Q: What does DFT-HSE06 give for SmVO3 (Pnma)?
A: The ε∞ is 4.79, the n is 2.19, the Δn is 0.052, the electronic zero-frequency reflectivity R(0) is 0.139 and the electronic dipole polarizability is 7.75 Å³ per formula unit.

Q: What does HSE06+SOC give for n-type carriers in ordered AlAs0.5P0.5 (I-42d, no. 122)?
A: The thermopower at 900 K for a doping level of 1e+18 cm⁻³ is -601 μV/K, the thermopower at 900 K for a doping level of 1e+19 cm⁻³ is -403 μV/K, the thermopower at 900 K for a doping level of 1e+20 cm⁻³ is -214 μV/K and the thermopower at 900 K for a doping level of 1e+21 cm⁻³ is -73 μV/K.

Q: What does r2SCAN+SOC give for electrons in Ta2Rh2GaSb (I-42d) (remark: The undoped crystal's own electrons and holes change the coefficient by 10 μV/K or more up to 10¹⁸ per cm³ at 900 K, and the second set's often at heavier doping and lower temperature too. Those values hang on the gap, and on giving electrons and holes the same relaxation time. HSE06 gives these bands a gap of 1.27 eV)?
A: The thermopower at 600 K for a doping level of 1e+18 cm⁻³ is -548 μV/K, the thermopower at 600 K for a doping level of 1e+19 cm⁻³ is -352 μV/K, the thermopower at 600 K for a doping level of 1e+20 cm⁻³ is -174 μV/K and the thermopower at 600 K for a doping level of 1e+21 cm⁻³ is -46 μV/K.

Q: What does r2SCAN+U give for NiGa2O4 (P4_122, no. 91) (at 600 K)?
A: The phonon thermal conductivity along the a axis is 15 W m⁻¹ K⁻¹, the κ_lat (b axis) is 15 W m⁻¹ K⁻¹ and the κL along c is 16 W m⁻¹ K⁻¹.

Q: What does r2SCAN+rVV10 give for In4S3 (Pnnm, no. 58) (at 300 K)?
A: The median group velocity of heat-carrying phonons along the direction of lowest thermal conductivity is 1.3 km s⁻¹ and the median lifetime of heat-carrying phonons along the direction of lowest thermal conductivity is 18 ps.

Task: estimate the DFT-r2SCAN result for Pb2(BO3)Br (P321, no. 150).
Answer: phonon cutoff frequency 1275 cm⁻¹, zone-center wavenumber νLO of the highest longitudinal mode 1272 cm⁻¹, average phonon frequency 353 cm⁻¹, first-moment Debye temperature 677 K, width of the largest phonon bandgap 290 cm⁻¹ and zero-point energy correction 65.7 meV per atom

Task: estimate the HSE06+SOC result for Ba2Sr2As2O (I4/mmm, no. 139).
Answer: 600 K conductivity-to-relaxation-time ratio (undoped) 9.7e-05 ×10¹⁸ per Ω m s and 900 K conductivity-to-relaxation-time ratio (undoped) 0.0056 ×10¹⁸ per Ω m s

Q: What does r2SCAN+SOC give for electrons in La3Si3Cl2 (C2/m) (remark: The undoped crystal's own electrons and holes change the coefficient by 10 μV/K or more up to 10²¹ per cm³ at 300 K, up to 10²¹ at 600 K and up to 10²¹ at 900 K, and the second set's often at heavier doping and lower temperature too. Those values hang on the overlap, and on giving electrons and holes the same relaxation time. r2SCAN can close a real gap. HSE06 gives these bands no gap)?
A: The thermopower at 900 K for a doping level of 1e+18 cm⁻³ is -29 μV/K, the thermopower at 900 K for a doping level of 1e+19 cm⁻³ is -29 μV/K, the thermopower at 900 K for a doping level of 1e+20 cm⁻³ is -29 μV/K and the thermopower at 900 K for a doping level of 1e+21 cm⁻³ is -26 μV/K.

Q: What does r2SCAN+U give for MgMn3O7 (R-3, no. 148) (at 300 K)?
A: The phonon thermal conductivity in the a direction inside one 100 nm grain is 21 W m⁻¹ K⁻¹, the single-grain lattice thermal conductivity κl (b axis, 100 nm grain) is 21 W m⁻¹ K⁻¹ and the lattice thermal conductivity κL of an individual 100 nm crystallite along the c axis is 4.2 W m⁻¹ K⁻¹.

Task: estimate the HSE06+SOC result for n-type carriers in Ba5Au2O8 (I4/mmm, no. 139).
Answer: thermopower at 300 K for a doping level of 1e+18 cm⁻³ -422 μV/K, thermopower at 300 K for a doping level of 1e+19 cm⁻³ -231 μV/K, thermopower at 300 K for a doping level of 1e+20 cm⁻³ -81 μV/K and thermopower at 300 K for a doping level of 1e+21 cm⁻³ -17 μV/K

Q: What does r2SCAN+U+rVV10 give for Co(NO3)2·2H2O (P2_1/c, no. 14)?
A: The rms displacement u_rms of H along [100] at T = 298 K is 0.200 Å, the r.m.s. amplitude of vibration of hydrogen parallel to the b axis at 298 K is 0.220 Å, the rms thermal displacement of H atoms parallel to c at 298 K is 0.209 Å, the rms displacement u_rms of O along [100] at T = 298 K is 0.119 Å, the r.m.s. amplitude of vibration of oxygen parallel to the b axis at 298 K is 0.129 Å and the rms thermal displacement of O atoms parallel to c at 298 K is 0.132 Å.

Task: estimate the r2SCAN and r2SCAN+rVV10 result for Ba5SnTe6 (C2/m, no. 12).
Answer: ε∞ 6.55, ionic dielectric constant 22.0, n 2.56, Δn 0.008, electronic zero-frequency reflectivity R(0) 0.192 and electronic dipole polarizability 76.9 Å³ per formula unit

Q: What does r2SCAN+U give for FeBO3 (Pnma) (remark: without LO-TO splitting)?
A: The highest-frequency Γ mode without LO–TO splitting is 1323 cm⁻¹.

Q: What does DFT-r2SCAN give for Bi2W3O10(TeO3)2 (C2/c, no. 15) (at 300 K)?
A: The ω at 50% κph accumulation (100 nm grains) is 52 cm⁻¹ and the ω at 90% κph accumulation (100 nm grains) is 360 cm⁻¹.

Task: estimate the r2SCAN+SOC result for n-type carriers in Sr6CaZr(BO3)6 (R-3, no. 148) (remark: The electrons are so heavy that they may hop rather than move in bands, which the calculation assumes).
Answer: thermopower at 300 K for a doping level of 1e+18 cm⁻³ -690 μV/K, thermopower at 300 K for a doping level of 1e+19 cm⁻³ -492 μV/K, thermopower at 300 K for a doping level of 1e+20 cm⁻³ -296 μV/K and thermopower at 300 K for a doping level of 1e+21 cm⁻³ -117 μV/K

Q: What does DFT-r2SCAN give for Cu4O3 (I41/amd) (at 300 K)?
A: The frequency at which the normalised accumulated lattice thermal conductivity reaches 50% is 65 cm⁻¹ and the frequency at which the normalised accumulated lattice thermal conductivity reaches 90% is 191 cm⁻¹.

Q: What does DFT-r2SCAN give for Cs4Mg3H10 (Cmce, no. 64)?
A: The volume per atom is 18.5 Å^3/atom.

Task: estimate the r2SCAN+rVV10 result for alpha-BiBr (C2/m, no. 12) (remark: without LO-TO splitting).
Answer: highest-frequency Γ mode without LO–TO splitting 149 cm⁻¹

Q: What does r2SCAN+rVV10 and r2SCAN give for Na3Sr3GaAs4 (P63mc)?
A: The elastic stiffness C11 is 69.5 GPa, the elastic stiffness C12 is 23.5 GPa, the elastic stiffness C13 is 19.8 GPa, the elastic stiffness C33 is 75.7 GPa and the elastic stiffness C44 is 23.8 GPa.

Task: estimate the HSE06+SOC result for holes in AgCu2TaS4 (P-42m, no. 111).
Answer: thermopower at 600 K for a doping level of 1e+18 cm⁻³ 669 μV/K, thermopower at 600 K for a doping level of 1e+19 cm⁻³ 471 μV/K, thermopower at 600 K for a doping level of 1e+20 cm⁻³ 278 μV/K and thermopower at 600 K for a doping level of 1e+21 cm⁻³ 111 μV/K

Q: What does DFT-r2SCAN give for CdGeAsP (I2_12_12_1, no. 24)?
A: The ωLO,max is 367 cm⁻¹.

Task: estimate the DFT-r2SCAN result for Ti3Al (P63/mmc).
Answer: resistivity ρa at T = 300 K 87 μΩ·cm and resistivity parallel to c at 300 K 28 μΩ·cm
Experimentally, it has a resistivity of 118 μΩ cm (295 K) and a resistivity of 210 μΩ cm.

Task: estimate the r2SCAN+SOC result for electrons in C8H7CuO2S (Pc) (remark: The undoped crystal's own electrons and holes change the coefficient by 10 μV/K or more up to 10¹⁸ per cm³ at 900 K, and the second set's often at heavier doping and lower temperature too. Those values hang on the gap, and on giving electrons and holes the same relaxation time. r2SCAN usually makes a gap too narrow. HSE06 gives these bands a gap of 2.22 eV).
Answer: thermopower at 300 K for a doping level of 1e+18 cm⁻³ -505 μV/K, thermopower at 300 K for a doping level of 1e+19 cm⁻³ -307 μV/K, thermopower at 300 K for a doping level of 1e+20 cm⁻³ -116 μV/K and thermopower at 300 K for a doping level of 1e+21 cm⁻³ -40 μV/K

Task: estimate the r2SCAN+U result for La4FeGa3O12 (P-1).
Answer: rms displacement u_rms of Ga along [100] at T = 298 K 0.059 Å, r.m.s. amplitude of vibration of gallium parallel to the b axis at 298 K 0.059 Å, rms thermal displacement of Ga atoms parallel to c at 298 K 0.059 Å, rms displacement u_rms of O along [100] at T = 298 K 0.080 Å, r.m.s. amplitude of vibration of oxygen parallel to the b axis at 298 K 0.085 Å and rms thermal displacement of O atoms parallel to c at 298 K 0.081 Å

Task: estimate the r2SCAN+rVV10 result for In2SeS2 (I41md).
Answer: root-mean-square displacement of In along one axis at 0 K 0.046 Å, root-mean-square displacement of Se along one axis at 0 K 0.059 Å and root-mean-square displacement of S along one axis at 0 K 0.056 Å

Task: estimate the DFT-r2SCAN result for Pt2RhSn (P4/mmm, no. 123).
Answer: λe-ph 0.40, partial λ of the lowest three phonon branches relative to λ_tot 41 %, superconducting transition temperature 0.25 K, anisotropic Tc 0.37 K, Tc (McMillan) 0.28 K and Tc^AD 0.28 K

Task: estimate the DFT-r2SCAN result for rock-salt CaO (Fm-3m) (at 600 K).
Answer: phononic part of the thermal conductivity 12 W m⁻¹ K⁻¹, lattice thermal conductivity κl in the absence of isotopic disorder 13 W m⁻¹ K⁻¹, lattice thermal conductivity of a polycrystal with 100 nm grains 8.7 W m⁻¹ K⁻¹, lattice heat diffusivity 4.3 mm²/s, isochoric heat capacity Cv 2.87 MJ/(m³ K) and heat-capacity-weighted anharmonic linewidth-to-frequency ratio in percent 4.0

Task: estimate the DFT-r2SCAN result for RbUO3Cl (P21/m) (at 300 K).
Answer: median group velocity of heat-carrying phonons along the direction of lowest thermal conductivity 0.98 km s⁻¹ and median lifetime of heat-carrying phonons along the direction of lowest thermal conductivity 6.2 ps

Task: estimate the r2SCAN+U result for Ag5Co2F12 (C2/m).
Answer: magnetic moment per atom 0.00 μ_B/atom

Q: What does r2SCAN+rVV10 give for Ca6N2Te3 (R-3c, no. 167) (at 600 K)?
A: The median mean free path of heat-carrying phonons is 16 nm, the median phonon group velocity (heat-carrying modes) is 2.7 km s⁻¹ and the median lifetime of heat-carrying phonons is 5.2 ps.

Task: estimate the r2SCAN+rVV10 result for Pt2Te3 (R-3m, no. 166) (at 300 K).
Answer: ω at 50% κph accumulation (100 nm grains) 61 cm⁻¹ and ω at 90% κph accumulation (100 nm grains) 99 cm⁻¹

Task: estimate the r2SCAN+SOC result for holes in Sr2SnSbP (P21/m) (remark: The undoped crystal's own electrons and holes change the coefficient by 10 μV/K or more up to 10¹⁸ per cm³ at 600 K and up to 10¹⁹ at 900 K, and the second set's often at heavier doping and lower temperature too. Those values, of which some even have their sign reversed, hang on the gap, and on giving electrons and holes the same relaxation time. r2SCAN usually makes a gap too narrow. HSE06 gives these bands a gap of 0.83 eV).
Answer: max. power factor/τ (T = 300 K) 9.0 ×10¹⁰ W/(m K² s), max. power factor/τ (T = 600 K) 16 ×10¹⁰ W/(m K² s) and max. power factor/τ (T = 900 K) 20 ×10¹⁰ W/(m K² s)